First-principles data

## CaHf2Pt2 (I4/mmm, no. 139), spin polarisation off
r2SCAN meta-GGA results
formation energy per atom: -0.91 eV/atom

## CaHfS6Tm2 (R3, no. 146)
r2SCAN meta-GGA results
mean atomic volume: 23.7 A^3/atom

## ZrSn2O6 (P42/mnm)
HSE06 hybrid DFT results
computed minimum direct band gap: 4.26 eV

## C15 LaRu2 (Fd-3m), (111) surface
RPBE results
N adsorption energy (RPBE): -1.14 eV

## α-GeSe (Pnma)
r2SCAN+D4 results
ρ: 5.25 g/cm^3
formation energy ΔEcp relative to the most competing phases: 18 meV/atom
measured: density = 5.6 g/cm³

## Al5CuNd3 (Imma, no. 74)
r2SCAN meta-GGA results
remark: 4f levels left out
computed electronic band gap: 0.00 eV

## GaInAs2 on Ga3InAs4 at −1% strain, anion first, with Si–Si pairs
DFT (PBEsol) results
unsigned barrier strain: 2.80 %

## GaP containing 1.5×10¹³ Mg atoms/cm³ and strained by +0.6%
VASP (PBEsol) results
dopant binding energy EB: 42.7 meV
carrier freeze-out point: 51.1 K

## Au3In (Pmmn), (001) surface
r2SCAN+rVV10 results
WF: 4.91 eV

## PaSiTe (Pmma, no. 51)
r2SCAN meta-GGA results
mean atomic volume: 25.0 A^3/atom

## Pt(111) (ε = −2%, T = 180 °C, p = 100 Pa)
Our DFT code (PBE) results
minimum exchange energy with the second layer: 0.00 eV
ΔE‡(O + H): 0.97 eV
activation barrier for OH + H: 0.22 eV
cleaning time (log10 of the value in seconds): -2.23

## AlF5Tl2 (P4/mmm, no. 123)
HSE06 hybrid DFT results
computed minimum direct band gap: 5.08 eV

## ZnIn2S4 (P3m1)
r2SCAN+rVV10 results
ρ: 4.43 g/cm^3
cohesive energy per atom: 3.50 eV/atom
measured: ZnIn2S4 ((III)a layered polytype, R3m): density = 4.38 g/cm³

## BO4Ta (I4_1/amd, no. 141)
DD-r2SCANH with spin-orbit coupling results
computed electronic band gap: 5.96 eV

## PaON (P4/nmm)
HSE06 hybrid DFT results
computed electronic band gap: 2.90 eV

## CaGe3Pa (Immm, no. 71)
r2SCAN meta-GGA results
formation energy per atom: -0.59 eV/atom

## LiYF4 (P4/nbm)
r2SCAN meta-GGA results
average surface energy of the equilibrium crystal shape: 0.64 J/m2
flatness of the Wulff polyhedron: 1.3
elongation of the Wulff polyhedron: 1
E_f of a 5 nm nanoparticle: -3.987 eV/atom

## portlandite (CaH2O2)
perturbation theory for the dielectric response (r2SCAN) results
high-frequency dielectric constant ε∞ used in the polaron model: 2.59

## Li2PdSb (F-43m, no. 216)
r2SCAN+rVV10 results
magnetic moment: 0.00 Bohr magnetons per atom

## DyNbO4 (I4_1/a, no. 88)
HSE06 hybrid DFT results
remark: 4f levels left out
computed electronic band gap: 5.46 eV
measured: DyNbO4 (monoclinic fergusonite, C2/c): band gap = 4.93 eV (powder, UV-vis diffuse reflectance)

## Sr2InN (Cmcm), (150) surface
r2SCAN+rVV10 results
WF: 2.80 eV

## rock-salt LaSb (Fm-3m)
DFT (PBE) results
mean atomic volume: 35.1 A^3/atom
measured: volume = 33.93 Å³/atom (diffraction)

## F4KPm (P4/mmm, no. 123)
HSE06 hybrid DFT results
remark: 4f levels left out
computed electronic band gap: 8.91 eV

## antiperovskite CCo3Zn
DFT (PBE) results
magnetic moment: 0.21 Bohr magnetons per atom